First-principles data

## tetragonal Sc₅TiW₂Zn₄ (space group No. 107)
r²SCAN results
cell volume per atom: 18.1 Å^3/atom

## CaMgSc4In6 (space group C2/m)
HISS results
cell volume per atom: 23.3 Å^3/atom

## rock-salt ZnO (space group Fm-3m)
HSE results
cell volume per atom: 9.8 Å^3/atom
expt.: ZnO (P63mc): volume = 11.90 Å³/atom (293 K, diffraction)

## cubic FeNi₇ (space group No. 225)
BEEF-vdW results
E_f: -0.04 eV atom⁻¹

## rhombohedral Ti₂BTe (space group No. 166)
LDA results
calculated band-gap energy: 0.00 eV

## monoclinic CoAgInSe₃ (space group No. 8)
GGA-PBEsol results
remark: not the ground state
total magnetic moment per atom: 0.38 Bohr magnetons per atom

## cubic Ni₃SnN (space group No. 221), (111) biaxial strain, ε = -1.5%
optB88-vdW results
lowest zone-centre optic mode frequency (negative when imaginary): 23.80 1/cm

## rhombohedral MgHg₆Se₅Te₂ (space group No. 160)
r²SCAN results
lowest zone-centre optic mode frequency (negative when imaginary): 13.52 1/cm

## cubic TiRuRhGe (space group No. 216), at the lattice parameters of MnRuRhGe
HSE results
lowest zone-centre optic mode frequency (negative when imaginary): 82.05 1/cm

## cubic Cs₃TeH (space group No. 221)
GGA-PBEsol results
Poisson's ratio νH in the Hill approximation: 0.201
aggregate compressional wave velocity VP: 2.390 km/s
transverse wave speed cT in a polycrystalline solid: 1.462 km/s
θD^el: 141.9 K

## trigonal dimolybdenum nitride (Mo₂N) (space group No. 162), at the lattice parameters of Nb₂N
HSE results
calculated band-gap energy: 0.00 eV
expt.: unstrained Mo2N (phase not stated): band gap = 0 eV (a metal, no gap)

## Ti3MgC (space group Pm-3m)
r²SCAN results
K0: 139 GPa

## GaAl2N3 (space group Imm2)
HSE results
calculated band-gap energy: 4.53 eV
expt.: GaAl2N3 (alloy, P63mc): band gap = 4.87 eV (film, optical transmittance and reflectance)

## RhSi2 (space group Fm-3m)
GGA-PBEsol results
θD^el: 251.8 K

## tetragonal ZrNiSi₂ (space group No. 129), at the lattice parameters of TiNiSi₂
HSE results
D(E) averaged from about 0.2 eV below to about 0.2 eV above EF: 0.409 states/eV per atom

## trigonal SnPt₂S₄Se₂ (space group No. 156), +1.5% axial strain in the [1-100] direction
rVV10 results
strain energy Es: 1.802 meV/atom
tension-positive uniaxial stress: 1.820 GPa

## monoclinic CsRb₂AuC₄N₄ (space group No. 9)
GGA-PBEsol results
remark: doubtful: the cell isn't fully relaxed
cell volume per atom: 22.9 Å^3/atom

## rhombohedral zirconium disulfide (ZrS₂) (space group No. 166)
PET-OMAD-S+D3(BJ) (machine-learned potential) results
remark: without LO-TO splitting
highest-frequency Γ mode without LO–TO splitting: 333 1/cm
expt.: ZrS2 (1T trigonal (phase I), P-3m1): highest zone-centre phonon = 332.7 cm⁻¹ (powder, Raman scattering)

## Mo6As5P (space group P-62m)
HSE results
E_f: -0.38 eV atom⁻¹

## Gd6Ga2CO (space group Fm-3m)
MACE-MPA-0 (machine-learned potential) results
remark: doubtful: the cell and its end members may not have kept one structure
mixing energy relative to Gd₃GaO and Gd₃GaC in the Pm-3m structure: -42.78 meV/atom

## trigonal Cd₂Hg₂SeTe₃ (space group No. 156)
SCAN0 results
cell volume per atom: 32.8 Å^3/atom

## hexagonal YZrCu₂In₂ (space group No. 187)
LDA results
E_f: -0.38 eV atom⁻¹

## tetragonal BeHgS₂ (space group No. 115)
vdW-DF3-opt2 results
θD^el: 277.0 K

## tetragonal Li₄TiS₄ (space group No. 121)
optB88-vdW results
calculated direct gap Eg,dir: 2.760 eV

## rhombohedral Lu₆NbO₁₂ (space group No. 148)
MACE-MPA-0 (machine-learned potential) results
K0: 153 GPa

## cubic BaSrGe (space group No. 216)
MS-PBEl results
remark: doubtful
direction-averaged hole mass mh (harmonic mean): 0.665 m₀

## tetragonal Rb₂CdF₂Br₂ (space group No. 139)
WC results
E_f: -2.17 eV atom⁻¹

## tetragonal VMn₂ (space group No. 139)
GGA-PBEsol results
D(E) averaged from about 0.2 eV below to about 0.2 eV above EF: 1.152 states/eV per atom
mean Fermi speed: 3.139 10⁵ m/s
shear modulus (VRH average): 122.0 GPa
Young's modulus E in the Hill approximation: 318.9 GPa
C11: 486.8 GPa
C12: 172.2 GPa

## cubic CsPN₂ (space group No. 227)
PBEsol+D3(BJ) results
calculated band-gap energy: 2.82 eV

## ullmannite-type IrSbSe (space group P213)
r²SCAN results
ρ_calc: 10.79 g/cc
avg. NN distance rNN: 2.582 Å
lattice constant a: 6.230 Å
average distance from the Se site to its 4 nearest neighbors: 2.586 Å
expt.: density = 11.04 g/cm³ (pyrite type, 298 K, ordered, X-ray density), a = 6.184 Å (pyrite type, 298 K, ordered)

## orthorhombic Ba₂MgCd₃Sb₄ (space group No. 21)
r²SCAN results
average nearest-neighbor distance around Cd (CN = 8): 3.078 Å

## orthorhombic SrN₆ (space group No. 70)
SCAN0 results
calculated direct gap Eg,dir: 5.976 eV